| formula | symmetry | system | theory | remark | result | lab value |
|---|---|---|---|---|---|---|
| gold(I) sulfide (Au2S) | Pn-3m | - | PBE | doubtful | a-axis lattice constant 5.324 angstrom; mean nearest-neighbour distance 2.305 angstrom | a = 5.021 Å (diffraction) |
| Co3PtSi4 | R3 | uniaxial strain ∥ [0001]: +1% | PBE | - | a-axis lattice constant 6.393 angstrom; lattice constant c 8.039 angstrom; mass per unit volume 8.479 g/cm^3; mean nearest-neighbour distance 2.369 angstrom; d_min(Pt–first shell) 2.433 angstrom; maximum distance from Pt to its first-shell neighbors 2.803 angstrom | - |
| MgFeO3 | R-3 | - | PBE | - | a-axis lattice constant 4.954 angstrom; lattice constant c 13.74 angstrom; mass per unit volume 4.373 g/cm^3; mean nearest-neighbour distance 1.919 angstrom; d_min(Fe–first shell) 1.892 angstrom; maximum distance from Fe to its first-shell neighbors 1.898 angstrom | - |
| HfZrNb2O8 | Pmm2 | biaxially strained by +0.5% in the (001) plane | PBEsol | - | a-axis lattice constant 3.570 angstrom; b 7.118 angstrom; lattice constant c 5.047 angstrom; mass per unit volume 7.554 g/cm^3; mean nearest-neighbour distance 2.052 angstrom; d_min(Nb–first shell) 2.023 angstrom | - |
| Ga2NP | P3m1 | -1.2% uniaxial strain along [0001] | r2SCAN | - | a-axis lattice constant 3.523 angstrom; lattice constant c 5.766 angstrom; mass per unit volume 4.942 g/cm^3; mean nearest-neighbour distance 2.061 angstrom; d_min(N–first shell) 1.947 angstrom; maximum distance from N to its first-shell neighbors 2.102 angstrom | - |
| lithium bismuthide (Li3Bi) | P6_3/mmc | uniaxial strain ∥ [0001]: -1.6% | PBE | - | a-axis lattice constant 4.790 angstrom; lattice constant c 8.374 angstrom; mass per unit volume 4.586 g/cm^3; mean nearest-neighbour distance 2.742 angstrom; d_min(Li–first shell) 2.718 angstrom; maximum distance from Li to its first-shell neighbors 3.132 angstrom | unstrained Li3Bi (Fm-3m): density = 5.03 g/cm³ (X-ray density) |
| TaMo7 | C2/m | pressure: 4 GPa | r2SCAN | - | a-axis lattice constant 5.475 angstrom; b 8.922 angstrom; lattice constant c 5.462 angstrom; mass per unit volume 11.26 g/cm^3; mean nearest-neighbour distance 2.719 angstrom; d_min(Ta–first shell) 2.731 angstrom | - |
| MgPb3Cd2O6 | P4mm | pressure: 3 GPa | rev-vdW-DF2 | - | a-axis lattice constant 4.073 angstrom; lattice constant c 11.43 angstrom; mass per unit volume 8.466 g/cm^3; mean nearest-neighbour distance 2.210 angstrom; mean distance between the lead site and the 4 closest atoms 2.358 angstrom | - |
| Fe3Co2Ni | Cmmm | biaxially strained by +2% in the (001) plane | PBE | - | a-axis lattice constant 3.973 angstrom; b 11.93 angstrom; lattice constant c 2.917 angstrom; mass per unit volume 8.263 g/cm^3; mean nearest-neighbour distance 2.457 angstrom; d_min(Ni–first shell) 2.465 angstrom | - |
| VSnS4 | P3m1 | biaxially strained by -2.25% in the (0001) plane | PBE+D3(BJ) | - | a-axis lattice constant 3.395 angstrom; lattice constant c 11.56 angstrom; mass per unit volume 4.287 g/cm^3; mean nearest-neighbour distance 2.451 angstrom; d_min(Sn–first shell) 2.511 angstrom; maximum distance from Sn to its first-shell neighbors 2.512 angstrom | - |
| KFeTe2 | C2/c | biaxially strained by -1.5% in the (010) plane | PBE | - | a-axis lattice constant 7.684 angstrom; b 12.84 angstrom; lattice constant c 5.843 angstrom; mass per unit volume 4.382 g/cm^3; mean nearest-neighbour distance 2.789 angstrom; d_min(Fe–first shell) 2.533 angstrom | - |
| orthorhombic zinc germanium nitride | - | uniaxial strain ∥ [010]: +1.5% | PBE | - | a-axis lattice constant 5.484 angstrom; b 6.593 angstrom; lattice constant c 5.236 angstrom; mass per unit volume 5.826 g/cm^3; mean nearest-neighbour distance 1.926 angstrom; d_min(Zn–first shell) 2.063 angstrom | ZnGeN2 (Pna21): a = 5.467, b = 6.446, c = 5.191 Å (powder XRD, on the paper's own axes) |
| orthorhombic MnAl6 | - | biaxially strained by +0.75% in the (001) plane | PBE | - | a-axis lattice constant 7.582 angstrom; b 6.502 angstrom; lattice constant c 8.798 angstrom; mass per unit volume 3.320 g/cm^3; mean nearest-neighbour distance 2.509 angstrom; d_min(Al–first shell) 2.438 angstrom | MnAl6 (Cmcm): a = 7.552, b = 6.498, c = 8.87 Å (on the paper's own axes); unstrained MnAl6 (Cmcm): density = 3.27 g/cm³ (single crystal, contains slight Zn, Zn0.03Mn0.96Al6) |
| Sn2GeSi | Pmm2 | +1.5% biaxial strain in the (100) plane | r2SCAN | - | a-axis lattice constant 4.209 angstrom; b 4.359 angstrom; lattice constant c 6.207 angstrom; mass per unit volume 4.931 g/cm^3; mean nearest-neighbour distance 2.576 angstrom; d_min(Ge–first shell) 2.496 angstrom | - |
| zinc sulfate (ZnSO4) | F-43m | pressure: 6 GPa | PBEsol | - | a-axis lattice constant 7.620 angstrom; mass per unit volume 2.424 g/cm^3; mean nearest-neighbour distance 1.518 angstrom; d_min(O–first shell) 1.452 angstrom; maximum distance from O to its first-shell neighbors 1.452 angstrom; dilatation ΔV/V -6.332 % | ZnSO4 (zinkosite, Pnma) at ambient pressure: density = 3.883 g/cm³ (298 K) |
| TiNb2TaSi4 | Pmm2 | uniaxial strain ∥ [100]: +2% | PBEsol | - | a-axis lattice constant 3.418 angstrom; b 7.682 angstrom; lattice constant c 4.655 angstrom; mass per unit volume 7.160 g/cm^3; mean nearest-neighbour distance 2.588 angstrom; d_min(Si–first shell) 2.560 angstrom | - |
| Cd4S2SeTe | Cm | - | PBEsol | - | a-axis lattice constant 15.82 angstrom; b 4.294 angstrom; lattice constant c 7.405 angstrom; mass per unit volume 5.373 g/cm^3; mean nearest-neighbour distance 2.584 angstrom; conventional-cell β 117.7 ° | - |
| NbWMo2 | P2/m | biaxially strained by +1% in the (001) plane | PBE | - | a-axis lattice constant 2.799 angstrom; b 4.553 angstrom; lattice constant c 5.278 angstrom; mass per unit volume 11.75 g/cm^3; mean nearest-neighbour distance 2.751 angstrom; d_min(Nb–first shell) 2.760 angstrom | - |
| Nb2CAs MAX phase | P6_3/mmc | - | r2SCAN | - | a-axis lattice constant 3.345 angstrom; lattice constant c 11.87 angstrom; mass per unit volume 7.875 g/cm^3; mean nearest-neighbour distance 2.342 angstrom; d_min(As–first shell) 2.674 angstrom; maximum distance from As to its first-shell neighbors 2.674 angstrom | a = 3.31, c = 11.9 Å (MAX phase), density = 8.025 g/cm³ (theoretical density from lattice parameters) |
| CoAu2Ag | Pmm2 | biaxially strained by +1.5% in the (001) plane | PBE | - | a-axis lattice constant 2.825 angstrom; b 4.683 angstrom; lattice constant c 5.014 angstrom; mass per unit volume 14.04 g/cm^3; mean nearest-neighbour distance 2.821 angstrom; d_min(Ag–first shell) 2.825 angstrom | - |
| ZrPtS4 | P2/m | +3% uniaxial strain along [010] | PBE+D3(BJ) | - | a-axis lattice constant 5.548 angstrom; b 3.717 angstrom; lattice constant c 5.785 angstrom; mass per unit volume 5.784 g/cm^3; mean nearest-neighbour distance 2.458 angstrom; d_min(Zr–first shell) 2.540 angstrom | - |
| CdMgS2 | R3m | biaxially strained by +0.5% in the (0001) plane | PBE | - | a-axis lattice constant 4.136 angstrom; lattice constant c 20.03 angstrom; mass per unit volume 3.373 g/cm^3; mean nearest-neighbour distance 2.495 angstrom; d_min(Cd–first shell) 2.556 angstrom; maximum distance from Cd to its first-shell neighbors 2.569 angstrom | - |
| CaSn | Cmcm | -2% uniaxial strain along [001] | PBE | - | a-axis lattice constant 4.844 angstrom; b 11.66 angstrom; lattice constant c 4.303 angstrom; mass per unit volume 4.340 g/cm^3; mean nearest-neighbour distance 3.098 angstrom; d_min(Ca–first shell) 3.262 angstrom | CaSn (base-centered orthorhombic Cmcm): a = 4.81, b = 11.54, c = 4.35 Å (single crystal, single-crystal X-ray diffraction, on the paper's own axes) |
| ZrSnS4 | I-4 | - | PBEsol | - | a-axis lattice constant 5.609 angstrom; lattice constant c 10.53 angstrom; mass per unit volume 3.392 g/cm^3; mean nearest-neighbour distance 2.408 angstrom | - |
| Bi2Sb2S3Se3 | R3m | uniaxial strain ∥ [1-100]: +1% | PBE+D3(BJ) | - | a-axis lattice constant 4.042 angstrom; lattice constant c 55.39 angstrom; mass per unit volume 6.363 g/cm^3; mean nearest-neighbour distance 2.785 angstrom; d_min(S–first shell) 2.682 angstrom; maximum distance from S to its first-shell neighbors 2.741 angstrom | - |
| AlB3N4 | C2/m | - | r2SCAN+D3(BJ) | - | a-axis lattice constant 27.03 angstrom; b 2.613 angstrom; lattice constant c 4.455 angstrom; mass per unit volume 2.448 g/cm^3; mean nearest-neighbour distance 1.493 angstrom; conventional-cell β 95.36 ° | - |
| Cd4Se2STe | Pmm2 | uniaxial strain ∥ [100]: +1.5% | r2SCAN | - | a-axis lattice constant 4.438 angstrom; b 8.767 angstrom; lattice constant c 6.073 angstrom; mass per unit volume 5.392 g/cm^3; mean nearest-neighbour distance 2.631 angstrom; d_min(Se–first shell) 2.661 angstrom | - |
| manganese sulfide (MnS) | P6_3/mmc | - | PBE | - | a-axis lattice constant 3.545 angstrom; lattice constant c 5.932 angstrom; mass per unit volume 4.476 g/cm^3; mean nearest-neighbour distance 2.527 angstrom; d_min(Mn–first shell) 2.527 angstrom; maximum distance from Mn to its first-shell neighbors 2.527 angstrom | MnS (Fm-3m): density = 4.02 g/cm³ |
| TlNbGe2 | P63mc | - | PBE | - | a-axis lattice constant 3.492 angstrom; lattice constant c 16.64 angstrom; mass per unit volume 8.366 g/cm^3; mean nearest-neighbour distance 2.704 angstrom | - |
| Co2NiAg | P3m1 | uniaxial strain ∥ [0001]: +0.5% | PBEsol | - | a-axis lattice constant 2.573 angstrom; lattice constant c 16.92 angstrom; mass per unit volume 9.741 g/cm^3; mean nearest-neighbour distance 2.469 angstrom; d_min(Ag–first shell) 2.573 angstrom; maximum distance from Ag to its first-shell neighbors 2.754 angstrom | - |
| Ho3Ni6Al2 | Im-3m | - | PBE | - | a-axis lattice constant 8.869 angstrom | a = 8.888 Å (diffraction) |
| Hf6CN5 | P-3m1 | uniaxial strain ∥ [1-100]: +0.5% | r2SCAN | - | a-axis lattice constant 3.220 angstrom; lattice constant c 15.65 angstrom; mass per unit volume 13.66 g/cm^3; mean nearest-neighbour distance 2.256 angstrom; d_min(Hf–first shell) 2.248 angstrom; maximum distance from Hf to its first-shell neighbors 2.317 angstrom | - |